Simulation summary

formula; space group; case; method; remark; result; experiment
NiAs-type MnSb; P63/mmc; -; r²SCAN; -; "mass density 6.79 g/cc; energy relative to the most stable decomposition products -22 meV atom⁻¹; cohesive energy of the solid 3.12 eV/atom; density of states at the Fermi level 0.41 per eV per atom"; density 6.9 g/cm³ (hexagonal, 298 K)
NTi3Zr; Pm-3m, #221; -; r²SCAN; -; magnetic moment per atom 0.00 Bohr magnetons per atom; -
Ca3Mg4O24Si8Sr; P2, #3; (110) surface; r2SCAN+rVV10; -; surface formation energy 1.42 J/m2; -
BaIn2; Imma; -; r²SCAN; -; "mass density 6.23 g/cc; energy relative to the most stable decomposition products -74 meV atom⁻¹; cohesive energy of the solid 2.93 eV/atom; density of states at the Fermi level 0.19 per eV per atom"; -
AlI3O9; P63, #173; -; r²SCAN; -; "maximum thickness-mode coupling k_t² for longitudinal bulk acoustic waves 41.8 %; piezoelectric charge coefficient d33 along the direction of its maximum 35.9 pC/N; piezoelectric coefficient e33 along the direction of its maximum 1.46 C/m²; highest e31,f of a substrate-clamped film 0.13 C/m²; highest longitudinal piezoelectric g constant 359.2 mV m/N; (e31,f²/ε)_max 0.2 GPa"; -
AgBaIn6; P4/mmm, #123; (101) surface; r²SCAN; -; surface formation energy 0.68 J/m2; -
Al10Ru2Th; Cmcm, #63; -; r²SCAN; -; E_f -0.55 eV/atom; -
MgMoSc; P4/nmm, #129; -; r²SCAN; -; incompressibility 74 GPa; -
AgGaS3Zn; C2221, #20; (130) surface; r²SCAN; -; ionization energy 6.12 eV; -
Rh2InAs; P21/c; gap: HSE06, wavelength: 193, period: 100, width: 30, height: 150; an index that was given by hand; with an index that was given by hand; "extinction ratio of the wire grid at 193 nm 17.6 dB; transmittance of the wire-grid polariser at a wavelength of 193 nm 31 %; film refractive index at 193 nm 1.39; extinction coefficient κ of the film at a wavelength of 193 nm 2.33"; -
SrHg2In2; I4/mmm; -; r2SCAN+rVV10; -; E_f -0.44 eV/atom; -
Co4MnTa; F-43m, #216; (210) surface; r²SCAN; -; electron work function 4.20 eV; -
BLiNiO3; P-6, #174; -; r2SCAN+U; -; E_f -2.13 eV/atom; -
AlPdY; Pnma, #62; -; r²SCAN; -; "defect-free London length λL calculated with r2SCAN, including the spin-orbit correction if any 66 nm; coherence length ξ of the defect-free superconductor from r2SCAN, with any correction for spin-orbit interaction 3575 nm; product λ⟨ω²⟩ of EPC constant and mean square phonon frequency in r2SCAN, with any SOC correction 112 meV²; Allen-Dynes logarithmic average frequency ωln (r2SCAN, any SOC correction included) 12.9 meV"; -
CsCl-type ClTl; -; (211) surface; r²SCAN; -; surface formation energy 0.19 J/m2; -
AuZr2; C2/m, #12; element: Au; r2SCAN, harmonic; -; "min. optical phonon freq. at Γ (DFT-r2SCAN, neg. if imag.) 56 cm⁻¹; r2SCAN maximum zone-center phonon frequency without the nonanalytic correction 214 cm⁻¹; lowest r2SCAN phonon frequency at zone-boundary points q = G/2 (negative if imaginary) 32 cm⁻¹; r2SCAN most negative phonon frequency (0 if no imaginary modes) 0 cm⁻¹; highest phonon frequency calculated with r2SCAN 219 cm⁻¹; r²SCAN mean phonon frequency 128 cm⁻¹"; -
N4Sc5Zr; C2/m, #12; -; r2SCAN with the coupling to phonons; -; linear specific heat coefficient γel (r2SCAN, incl. any SOC correction) 8.13 mJ/(mol K²); -
RbAg2In9; I41/amd; -; r²SCAN; -; E_f -0.08 eV/atom; -
Bi24Nb2O41; P222, #16; -; GGA-PBEsol; -; incompressibility 53 GPa; -
LiO4Sc3; I4/mmm, #139; -; Meep, on r2SCAN; -; "extinction ratio of the wire grid at 365 nm -0.1 dB; transmittance of the wire-grid polariser at a wavelength of 365 nm 63 %"; -
AsFe2; P4/nmm, #129; -; r²SCAN; -; "highest magnetic moment on any atom 2.94 μ_B; Js 0.00 T; magnitude of the spin polarization at the Fermi level 0.00 %; ferromagnetic stabilization energy relative to the lowest competing magnetic order -5 meV per magnetic atom"; ordered moment 2.05 μB (Cu2Sb type, for Fe, site M(II))
ZnIn2Te4; I-4; -; phonons at Γ and the response to a field (r2SCAN+rVV10); -; "zero-frequency dielectric constant ε(0) given to AMSET 11.6; effective polar optical phonon energy ħω_po 20 meV"; -
Cs2O14Te2U3; P-1, #2; -; r²SCAN; -; average volume per atom 19.7 A^3/atom; volume 19.02 Å³/atom (diffraction)
NdS2; P21/c, #14; -; r2SCAN with independent particles and HSE06's gap, at long wavelengths; -; "static birefringence Δn (IPA) 0.362; independent-particle refractive index in the long-wavelength limit 2.82"; -
delafossite CuO2Sc; R-3m, #166; -; r²SCAN; -; "modulus of rigidity 49 GPa; elastic modulus (E) 133 GPa"; -
BaSr2Y2Cu2PtO10; Cm; -; HSE06; without scattering by spins; "300 K lattice thermal conductivity (LTC) along a from the Peierls–Boltzmann equation using HSE06 1.75 W m-1 K-1; BTE-calculated LTC along the b axis at 300 K using HSE06 2.40 W m-1 K-1; c-axis lattice thermal conductivity at 300 K from the Boltzmann transport equation with HSE06 2.26 W m-1 K-1; isotropic average of κl at 300 K in the absence of isotopic disorder (HSE06 Boltzmann transport calculation) 2.09 W m-1 K-1; lattice thermal conductivity along the most conductive direction at 300 K from the Boltzmann transport equation with HSE06 2.40 W m-1 K-1"; -
CuF2O3W; P21/m, #11; -; r2SCAN+U; -; average volume per atom 12.7 A^3/atom; -
B8Nb3Ti; P6/mmm, #191; -; r²SCAN; -; "mass density 6.32 g/cc; energy relative to the most stable decomposition products 2 meV atom⁻¹; cohesive energy of the solid 6.98 eV/atom; density of states at the Fermi level 0.27 per eV per atom"; -
α-AlCaF5; C2/c, #15; -; HSE06; -; calculated band gap 9.70 eV; -
AlLa3O6; Cmc21, #36; -; r2SCAN, of the electrons alone, at long wavelengths; -; "linear birefringence 0.016; refractive index n 1.976"; -
Cd2O7V2; C2/m, #12; -; HSE06; without LO-TO splitting; highest-frequency Γ mode without LO–TO splitting 957 cm⁻¹; -
Sr3CaO4; Pm-3m; -; r2SCANh; without LO-TO splitting; highest-frequency Γ mode without LO–TO splitting 353 cm⁻¹; -